{"formula": "sodium bismuth double tungstate (NaBiW2O8)", "sg": "I-4", "xc": "DFT (PBEsol)", "theoretical min. direct gap [eV]": 3.435, "expt.": "NaBiW2O8 (alloy, I41/a): band gap = 3.47 eV (optical absorption)"}
{"formula": "MgAlNS", "sg": "P4/mmm", "xc": "DFT (PBEsol)", "remark": "doubtful: the gap is so narrow that the bands may be inverted", "directionally averaged hole effective mass (harmonic mean) [m_e]": 0.174}